{"compound": "CaPtGa", "space_group": "P-6m2", "system": "(11-20) surface, 4.3 Å film", "method": "HISS", "calculated band gap [eV]": 0.00}
{"compound": "CsIBr₂(101̄0) surface", "space_group": "R3̄m", "system": "7.4 Å thick layer", "method": "HSE06", "calculated band gap [eV]": 2.96}
{"compound": "TaNbPd6", "space_group": "P-6m2", "method": "LDA", "calculated band gap [eV]": 0.00}
{"compound": "TiIrCo₄", "space_group": "F4̄3m", "method": "TM", "remark": "doubtful", "calculated band gap [eV]": 0.00}
{"compound": "La3Au2Si4", "space_group": "C2/m", "system": "(010) surface, 8.5 Å film", "method": "optB88-vdW", "calculated band gap [eV]": 0.00}
{"compound": "GeSi₂(1 1 0) surface", "space_group": "I4₁/amd", "system": "slab thickness 6.9 Å, H-passivated", "method": "HSE06", "calculated band gap [eV]": 2.35}
{"compound": "Cs₃BAs₂", "space_group": "C2/c", "measured": "Cs3BAs2 (monoclinic): band gap 1.8 eV (single crystal)", "method": "MN12-SX", "calculated band gap [eV]": 1.37}
{"compound": "Ba₂Ag(0 1 0) surface", "space_group": "Pnma", "system": "9.5 Å thick layer", "method": "PBEsol", "calculated band gap [eV]": 0.00}
{"compound": "Ga₄Al₂N₃As₃", "space_group": "R3", "method": "HSE06", "calculated band gap [eV]": 0.00}
{"compound": "FeF₂", "space_group": "C2/m", "method": "PBEsol+DMFT", "remark": "not the ground state", "calculated band gap [eV]": 4.61}
{"compound": "L21 FeCo₂Ga(1 1 0) surface", "system": "6.0 Å thick layer", "measured": "bulk FeCo2Ga (Fm-3m): band gap 0 eV (metallic, no gap)", "method": "HSE06", "calculated band gap [eV]": 0.00}
{"compound": "Al8P5Bi2As", "space_group": "Pm", "method": "GW (G₀W₀@r²SCAN)", "calculated band gap [eV]": 0.74}
{"compound": "HfPt₂S₆", "space_group": "R3̄", "system": "two-dimensional structure, 3 monolayers", "method": "HISS+SOC", "calculated band gap [eV]": 2.70}
{"compound": "Sc₃Si(0 0 1) surface", "space_group": "Pnma", "system": "8.4 Å thick layer", "method": "PBEsol", "calculated band gap [eV]": 0.00}
{"compound": "TiCu₂(101̄0) surface", "space_group": "P6/mmm", "system": "3.6 Å thick layer", "method": "mTASK", "calculated band gap [eV]": 0.00}
{"compound": "TaNbWSi6", "space_group": "Fmm2", "system": "(110) surface, 8.0 Å film", "method": "HSE06", "calculated band gap [eV]": 0.00}
{"compound": "Al₈C₂S₃O₅", "space_group": "P1", "method": "r²SCAN0", "calculated band gap [eV]": 4.61}
{"compound": "CsVCl6", "space_group": "F-43m", "system": "(110) surface, 17.7 Å film", "method": "HISS", "calculated band gap [eV]": 2.52}
{"compound": "MgHg4SSe4", "space_group": "Cm", "method": "HSE06", "calculated band gap [eV]": 0.29}
{"compound": "In₂Au₂Sn(0 1 0) surface", "space_group": "P2₁/m", "system": "4.7 Å thick layer", "method": "BEEF-vdW", "calculated band gap [eV]": 0.00}
{"compound": "ZrV₂Ga₄", "space_group": "I4/mmm", "method": "HSE06", "calculated band gap [eV]": 0.00}
{"compound": "Mg2La3In4", "space_group": "C2/m", "system": "(110) surface, 9.0 Å film", "method": "HSE06", "calculated band gap [eV]": 0.00}
{"compound": "Zr₂Ti₂CrN₅(1 1 0) surface", "space_group": "I4mm", "system": "6.6 Å thick layer", "method": "HSE06", "remark": "not the ground state", "calculated band gap [eV]": 0.00}
{"compound": "Nb₈Ir(1 1 0) surface", "space_group": "I4/mmm", "system": "20.5 Å thick layer", "method": "PBEsol", "calculated band gap [eV]": 0.00}